formula; symmetry; case; method; remark; cell volume per atom [Å³/atom]; measured
chalcopyrite silver gallium diselenide; -; +0.8% strain applied along the [110] axis; PBEsol; -; 24.3; unstrained AgGaSe2 (I-42d): volume = 24.26 Å³/atom (diffraction)
TiTaN2; Pmc21; -; r2SCAN; -; 12.5; -
AlHg2KS4; I222; at 1.5 GPa; HSE06; -; 25.1; -
CdAl4P4Te; R3m; -; LDA; -; 22.1; -
NaCl-type hafnium(IV) carbide; -; -; MS-B86bl; -; 12.4; -
Heusler SnCo2Sc; -; at 20 GPa; vdW-DF-C09; -; 13.0; SnCo2Sc (Fm-3m) at ambient pressure: volume = 14.81 Å³/atom (diffraction)
Sc3Zn2Ga; P-3m1; -0.8% biaxial strain in the (0001) plane; PBEsol; -; 17.8; -
GaBNAs; P-6m2; at 0.5 GPa; SevenNet-0+D3(BJ) (machine-learned potential); doubtful: it relaxed to a cell whose proportions differ from the given one's by over 8%; 15.0; -
Mo3Ti3Ge2Si; P-62m; -2% strain applied along the [0001] axis; LAK; -; 15.7; -
CuAu-ordered copper aluminum selenide; -; -; rev-vdW-DF2; -; 21.5; CuAlSe2 (I-42d): volume = 21.54 Å³/atom (diffraction)
β-gallium monosulfide; -; -; r2SCAN+D3(BJ)-ATM; -; 21.7; volume = 21.57 Å³/atom (diffraction)
ZnPtAgMg; F-43m; -; SCAN; -; 15.1; -
platinum digermanide (PtGe2); Pnnm; +1.2% strain applied along the [001] axis; HSE12; -; 17.5; unstrained PtGe2 (Pnnm): volume = 17.39 Å³/atom (diffraction)
Cd2Ge2AsP2Sb; C2; -; r2SCAN; -; 25.2; -
Al2In3As4Sb; Imm2; -; PET-OMat-S (machine-learned potential); -; 28.3; -
Mo2O2Br7Cl; P1; -; r2SCAN+rVV10; -; 25.6; -